With r²SCAN, we obtain for Mg2Zn2PBr5 (space group P21/m, monoclinic) a compression modulus of 29 GPa.
With r2SCAN+rVV10, for its lowest face, we obtain for Sr4Th3Sn2As8 (space group R-3m) a surface energy γ of 0.37 J m-2 and an ionisation potential (IP) of the facet of 4.78 eV.
Calculations on Pb2O3 (space group P21/c) with r²SCAN yield a shear modulus μ of 37 GPa and a Young's modulus E of 96 GPa.
Calculations on HfNbSi2SbS (space group P4/nmm, tetragonal) with r²SCAN yield a compression modulus of 141 GPa.
With G0W0 with spin-orbit coupling, we obtain for NaHg2InS4 (space group I-42m, tetragonal) a calculated E_gap of 1.76 eV.
With r²SCAN, we obtain for Sr29La2O32 (space group Cmmm, orthorhombic) a net spin moment of 0.00 Bohr magnetons per atom.
With r²SCAN, we obtain for the K2Pb3O4(1 0 0) surface (space group P1, triclinic) a surface formation energy of 0.24 J m-2.
Calculations on BiCu2SbS4 (space group P21/m) with r2SCAN+D4 yield a density of 5.77 g/cc and an energy relative to competing phases of 22 meV/atom.
Measurements on Sc2O3 (Ia-3) find a volume of 11.89 Å³/atom (296 K, diffraction). With HSE, we obtain for bixbyite Sc2O3 an atomic volume of 11.9 Å3/atom.
With r2SCAN+rVV10, we obtain for RbKCuTaSe4 (space group F222) a density of 4.84 g/cc, an energy relative to competing phases of 2 meV/atom and an energy of cohesion of 4.23 eV/atom.
Calculations on a neutral O vacancy in PbSi17O36 (space group I-4, tetragonal) (under oxygen-rich conditions) with r²SCAN yield a formation energy of 2.33 eV.
Calculations on Sr6Ti4IrNbV12O48 (space group P1, triclinic) with r²SCAN yield a net spin moment of 0.00 Bohr magnetons per atom.
With r²SCAN, we obtain for Er4RuOs (space group C2/c, monoclinic) a formation energy per atom of -0.40 eV/atom.
With r²SCAN, we obtain for MnFe4Hg (space group Cmcm) a largest atom-resolved magnetic moment of 3.83 μB, a saturation magnetisation μ_0M_s of 1.43 T, a magnitude of the spin polarisation of the Fermi-level density of states of 47 % and an energy by which FM order is favored over the best competing order of -40 meV per magnetic atom.
With HSE, we obtain for CuMg30AlO32 (space group P4/mmm, tetragonal) a net spin moment of 0.00 Bohr magnetons per atom.
Calculations on the (311) surface of spinel MgV2O4 (space group Fd-3m) with PET-MAD yield an adsorption energy of intact H2 from a machine-learned potential, with geometries optimized by the same potential of -0.33 eV.
With HSE, we obtain for K2AlICl4 (space group Pbcm, orthorhombic) a calculated minimum direct band gap of 4.25 eV.
In the lab, TlReO4 (P21/c) shows a volume of 18.22 Å³/atom (diffraction). Calculations on tetragonal TlReO4 with r²SCAN yield an atomic volume of 18.2 Å3/atom.
Calculations on Sr23HgSi8O40 (space group P4) with r²SCAN yield a compression modulus of 81 GPa.
Calculations on the (021) surface of Cs2UO4 (space group Pbam) with r2SCAN+rVV10 yield a surface formation energy of 0.55 J m-2.
Calculations on TlHfO(AsO4) (space group Pna21, orthorhombic) with r²SCAN yield a density of 6.76 g/cc, an energy relative to competing phases of -17 meV/atom and an energy of cohesion of 5.43 eV/atom.
With r2SCAN+rVV10, we obtain for CaAl2S4 (space group P-3m1, trigonal) a compression modulus of 41 GPa.
Calculations on WTe2 (space group R3m, rhombohedral) with r2SCAN+D4 yield a sliding energy barrier of 1.56 meV Å⁻² and an energy barrier for interlayer sliding at the more resistant gap if two exist of 1.56 meV Å⁻².
Calculations on Be3AlN3 (space group R3m) with r²SCAN yield a density of 2.89 g/cc, an energy relative to competing phases of 81 meV/atom and an energy of cohesion of 5.44 eV/atom.